Relaxed structures from a DFT study of Ni on La's site in La2O3 (P-3m1)

They can include metastable forms and reference structures, such as a clean host or a free molecule. Learned potentials proposed many of the starting structures, and made any amorphous part.

A periodic cell (La23NiO36, charge -3), relaxed in DD-RSH-CAM:
60
Lattice="7.8705 0 -6.1266 -3.9353 6.8161 -6.1266 3.9353 6.8161 6.1266" pbc="T T T"
O 1.946 5.605 -8.326
O 5.946 5.799 -8.326
La 3.979 4.53 -7.66
La 1.853 7.846 -7.663
La 5.908 8.073 -7.739
O 3.815 9.002 -7.218
O 5.627 3.507 -6.305
O -0.028 6.747 -6.17
O 6.189 10.269 -6.117
O 3.9 6.409 -6.015
La 3.945 9.062 -4.771
La 5.861 5.571 -4.661
La 7.894 9.074 -4.653
La 3.959 2.217 -4.562
La 1.985 5.655 -4.647
La -1.961 5.761 -4.607
La -0.021 9.257 -4.628
La 5.987 12.509 -4.626
O 5.888 7.913 -4.097
O 1.97 7.992 -4.12
O 3.988 11.324 -4.096
Ni 8.802 2.808 -3.987
O 7.849 4.389 -3.974
O -2.045 8.046 -4.039
O 7.955 11.364 -3.957
O -0.03 4.537 -3.934
O 3.92 4.465 -3.899
O 5.765 1.024 -3.848
O 5.966 5.686 -2.256
O 1.94 5.753 -2.276
O 7.841 9.043 -2.261
O 3.951 9.066 -2.273
O 0.075 9.056 -2.234
O 2.043 12.497 -2.22
O 3.896 2.227 -2.101
O -0.005 2.3 -2.115
O 9.744 5.756 -2.138
La 7.879 4.488 -1.591
La 5.904 7.934 -1.593
La 2.006 7.962 -1.591
La 3.929 11.302 -1.58
La 1.908 1.111 -1.465
La 0.041 4.574 -1.488
La 3.92 4.564 -1.512
La 9.827 8.006 -1.477
La -0.04 11.389 -1.541
O 2.149 3.706 -0.192
O 0.045 13.344 -0.175
O 3.992 6.898 -0.087
O 0.115 6.769 0.012
O 7.824 6.925 -0.004
O 2.043 10.151 -0.05
O 5.806 10.185 -0.022
O 5.612 3.676 0.091
La 5.934 5.705 1.486
La 3.938 9.102 1.517
La 1.925 5.647 1.554
O 3.952 4.684 2.211
O 2.005 7.963 2.199
O 5.874 7.985 2.232

A periodic cell (La23NiO36, charge -3), relaxed in DD-RSH-CAM with forces of up to 0.16 eV/Å left:
60
Lattice="7.8705 0 -6.1266 -3.9353 6.8161 -6.1266 3.9353 6.8161 6.1266" pbc="T T T"
O 1.947 5.6 -8.34
O 5.941 5.774 -8.306
La 5.941 8.06 -7.755
La 3.973 4.525 -7.653
La 1.861 7.835 -7.662
O 3.835 9.011 -7.284
O 5.614 3.497 -6.286
O -0.013 6.716 -6.191
O 6.189 10.266 -6.111
O 3.873 6.421 -6.026
La 3.947 9.068 -4.78
La 5.833 5.587 -4.658
La 7.886 9.078 -4.657
La 3.968 2.221 -4.556
La -1.953 5.73 -4.605
La 1.976 5.652 -4.644
La -0.013 9.244 -4.628
La 5.997 12.509 -4.629
O 5.878 7.916 -4.106
O -1.981 7.981 -4.051
O 1.977 7.988 -4.126
O 3.987 11.326 -4.113
Ni 8.822 2.829 -4.027
O 7.813 4.486 -3.984
O -0.023 4.528 -3.92
O 3.907 4.466 -3.887
O 7.952 11.36 -3.949
O 5.782 1.035 -3.849
O 1.943 5.747 -2.259
O 7.828 9.042 -2.261
O 3.951 9.069 -2.289
O 5.923 5.689 -2.239
O 0.094 9.064 -2.238
O 2.042 12.484 -2.224
O 3.895 2.226 -2.085
O 0.001 2.297 -2.096
O 9.744 5.772 -2.132
La 7.868 4.515 -1.605
La 5.889 7.937 -1.592
La 2.017 7.966 -1.583
La 3.935 11.296 -1.584
La 1.911 1.087 -1.467
La 0.04 4.578 -1.482
La 3.907 4.557 -1.498
La 9.816 8.021 -1.474
La -0.051 11.387 -1.544
O 0.048 13.342 -0.167
O 2.127 3.693 -0.123
O 3.988 6.907 -0.08
O 0.117 6.8 -0.009
O 7.821 6.934 -0.001
O 2.062 10.137 -0.043
O 5.797 10.18 -0.019
O 5.623 3.659 0.086
La 5.932 5.701 1.484
La 3.944 9.101 1.525
La 1.918 5.669 1.555
O 3.95 4.687 2.205
O 2.004 7.975 2.206
O 5.883 7.977 2.235

A periodic cell (La23NiO36, charge -1), relaxed in DD-RSH-CAM:
60
Lattice="7.8705 0 -6.1266 -3.9353 6.8161 -6.1266 3.9353 6.8161 6.1266" pbc="T T T"
O 4.053 9.164 -8.566
O 5.912 5.737 -8.351
O 1.959 5.718 -8.291
La 2.048 8.022 -7.798
La 3.948 4.559 -7.666
La 5.886 7.983 -7.68
O 5.649 3.654 -6.278
O 3.963 6.976 -6.239
O 5.856 10.144 -6.211
O 2.121 10.173 -6.219
O 1.91 3.444 -6.094
O 7.882 6.809 -6.083
O -0.048 6.743 -6.025
La 3.911 2.315 -4.568
La 5.947 5.62 -4.626
La -2.003 5.728 -4.612
La 1.884 5.657 -4.578
La 0.026 9.062 -4.632
La 3.955 9.062 -4.631
La 7.883 9.059 -4.597
La 5.928 12.546 -4.605
Ni 8.751 2.787 -4.163
O -2.008 8.036 -4.053
O 5.67 1.069 -3.96
O 7.923 4.485 -4.032
O 5.917 7.916 -3.958
O 7.863 11.335 -3.96
O 3.974 11.357 -3.979
O -0.038 4.526 -3.895
O 3.912 4.598 -3.917
O 1.993 7.903 -3.941
O 5.927 5.652 -2.208
O 9.835 5.684 -2.219
O 0.024 9.041 -2.23
O 3.945 9.083 -2.182
O 7.867 9.061 -2.182
O 2.023 12.509 -2.193
O -0.017 2.268 -2.099
O 1.934 5.625 -2.081
O 3.874 2.322 -2.037
La 7.897 4.521 -1.543
La 3.976 4.596 -1.525
La 1.979 7.949 -1.523
La 5.913 7.933 -1.54
La 9.835 7.941 -1.464
La 0.028 11.361 -1.547
La 3.966 11.358 -1.534
La 1.9 1.105 -1.415
La -0.092 4.521 -1.426
O 0.012 13.317 -0.178
O 7.82 6.823 -0.054
O 3.981 6.812 -0.04
O 1.971 10.173 -0.018
O 1.866 3.354 0.345
La 2.004 5.687 1.516
La 5.969 5.723 1.532
La 3.93 9.11 1.556
O 4.012 4.547 2.113
O 1.987 7.967 2.206
O 5.888 7.976 2.218

A periodic cell (La23NiO36, charge -1, net moment 2 μB), relaxed in DD-RSH-CAM with forces of up to 0.20 eV/Å left:
60
Lattice="7.8705 0 -6.1266 -3.9353 6.8161 -6.1266 3.9353 6.8161 6.1266" pbc="T T T"
O 3.995 9.133 -8.42
O 1.967 5.71 -8.295
O 5.915 5.74 -8.347
La 2.045 8.005 -7.777
La 3.962 4.556 -7.659
La 5.896 7.981 -7.663
O 5.683 3.649 -6.255
O 3.981 6.925 -6.193
O 2.073 10.198 -6.166
O 5.884 10.152 -6.178
O 1.908 3.444 -6.107
O 7.89 6.815 -6.085
O -0.049 6.757 -6.04
La 3.941 2.297 -4.579
La 5.929 5.627 -4.613
La -1.987 5.728 -4.615
La 1.903 5.662 -4.59
La 0.036 9.075 -4.629
La 3.961 9.07 -4.625
La 7.884 9.066 -4.592
La 5.945 12.546 -4.601
Ni 8.571 2.692 -4.269
O 5.754 1.094 -3.986
O 7.922 4.513 -3.991
O 1.988 7.923 -3.957
O -1.982 8.038 -4.021
O 7.876 11.336 -3.953
O 3.978 11.362 -3.981
O -0.027 4.529 -3.907
O 3.908 4.577 -3.919
O 5.92 7.92 -3.946
O 5.909 5.65 -2.183
O 9.833 5.686 -2.201
O 0.024 9.057 -2.225
O 3.949 9.085 -2.185
O 7.872 9.062 -2.169
O 2.015 12.499 -2.206
O -0.019 2.262 -2.127
O 3.899 2.303 -2.084
O 1.935 5.653 -2.122
La 7.887 4.53 -1.52
La 3.938 4.577 -1.52
La 5.915 7.932 -1.526
La 9.843 7.939 -1.467
La 1.973 7.961 -1.53
La 0.023 11.367 -1.543
La 3.963 11.361 -1.537
La 1.913 1.117 -1.447
La -0.066 4.519 -1.442
O 0.029 13.34 -0.157
O 3.952 6.821 -0.023
O 7.831 6.812 -0.043
O 1.972 10.174 -0.018
O 1.878 3.378 0.159
La 1.991 5.701 1.519
La 5.956 5.711 1.529
La 3.935 9.108 1.541
O 3.977 4.547 2.114
O 1.986 7.96 2.206
O 5.898 7.975 2.203

A periodic cell (La23NiO36, charge +3, net moment 4 μB), relaxed in DD-RSH-CAM:
60
Lattice="7.8705 0 -6.1266 -3.9353 6.8161 -6.1266 3.9353 6.8161 6.1266" pbc="T T T"
O 3.926 9.299 -8.44
O 5.93 5.78 -8.349
O 1.998 5.769 -8.219
La 3.932 4.628 -7.657
La 5.833 8.034 -7.661
La 1.954 8.052 -7.578
O 7.651 13.262 -6.332
O 5.875 10.18 -6.201
O 2.083 3.419 -6.092
O 0.002 6.973 -6.102
O 4.137 6.956 -6.101
O 6.13 3.499 -6.023
O 7.949 6.688 -5.963
O 7.271 3.638 -5.14
La -2.007 5.689 -4.656
La 5.956 5.838 -4.655
La 3.976 2.3 -4.592
La 2.003 5.69 -4.584
La 0.032 9.05 -4.6
La 5.973 12.553 -4.568
La 4.02 9.093 -4.513
La 7.998 9.123 -4.55
O -2.394 8.149 -4.282
Ni 7.756 2.084 -4.111
O 6.134 1.225 -3.993
O 0.009 4.604 -4.008
O 4.035 4.603 -4.016
O 2.022 7.971 -3.948
O 6.013 8.035 -3.864
O 3.991 11.371 -3.947
O 7.885 11.378 -3.885
O 9.664 5.583 -2.407
O 6.103 5.683 -2.266
O 0.068 2.305 -2.165
O 3.98 2.302 -2.216
O 2.042 5.668 -2.164
O -0.041 8.938 -2.238
O 2.004 12.505 -2.156
O 3.991 9.093 -2.08
O 8.039 9.149 -2.051
La 4.136 4.622 -1.622
La -0.03 11.316 -1.553
La 2 1.122 -1.523
La 0.024 4.59 -1.548
La 9.968 7.818 -1.54
La 1.996 7.962 -1.549
La 6.044 8.012 -1.482
La 3.956 11.385 -1.513
La 7.935 4.604 -1.206
O 2.181 3.514 -0.157
O 5.932 3.392 -0.049
O 3.987 6.708 0.048
O 7.996 6.804 0.021
O 1.882 10.263 0.021
La 2.138 5.785 1.405
La 4.022 9.144 1.529
La 5.922 5.691 1.588
O 3.986 4.5 2.157
O 2.094 7.96 2.155
O 5.975 7.974 2.175

A periodic cell (La23NiO36, charge +2, net moment 3 μB), relaxed in DD-RSH-CAM with forces of up to 0.27 eV/Å left:
60
Lattice="7.8705 0 -6.1266 -3.9353 6.8161 -6.1266 3.9353 6.8161 6.1266" pbc="T T T"
O 3.921 9.31 -8.45
O 5.951 5.74 -8.311
O 2.012 5.761 -8.201
La 5.821 8.016 -7.677
La 3.935 4.595 -7.648
La 1.978 8.053 -7.58
O 7.614 13.27 -6.318
O 2.026 10.207 -6.185
O 5.864 10.191 -6.181
O 2.06 3.392 -6.142
O -0.022 6.965 -6.081
O 4.104 6.981 -6.117
O 6.087 3.457 -6.032
O 7.941 6.669 -5.959
O 7.245 3.607 -5.158
La 3.985 2.298 -4.61
La -1.988 5.665 -4.622
La 1.976 5.732 -4.6
La 5.929 5.835 -4.647
La -0.048 9.131 -4.65
La 5.986 12.538 -4.557
La 3.988 9.116 -4.531
La 7.999 9.084 -4.546
O -2.412 8.065 -4.203
Ni 7.763 2.063 -4.112
O 3.995 4.597 -4.062
O 6.147 1.21 -3.991
O 0.019 4.587 -4.01
O 1.99 8.01 -3.977
O 5.987 8.035 -3.886
O 3.994 11.389 -3.922
O 7.895 11.351 -3.874
O 9.673 5.563 -2.417
O 4.025 2.263 -2.261
O 6.123 5.696 -2.298
O 2.008 5.747 -2.223
O -0.08 8.958 -2.242
O 0.076 2.298 -2.145
O 3.971 9.098 -2.098
O 8.028 9.121 -2.065
O 2.025 12.554 -2.117
La 4.035 4.583 -1.592
La 9.967 7.806 -1.561
La 1.966 8.002 -1.583
La 2.037 1.195 -1.488
La 0.097 4.565 -1.503
La 6.012 7.994 -1.5
La -0.017 11.325 -1.531
La 3.959 11.389 -1.503
La 7.911 4.614 -1.225
O 2.397 3.63 -0.118
O 7.991 6.802 0.034
O 1.888 10.251 0.014
O 4.029 6.727 0.057
La 2.174 5.709 1.36
La 4.026 9.127 1.533
La 5.942 5.72 1.613
O 2.101 7.952 2.148
O 4.041 4.536 2.219
O 5.983 7.999 2.188
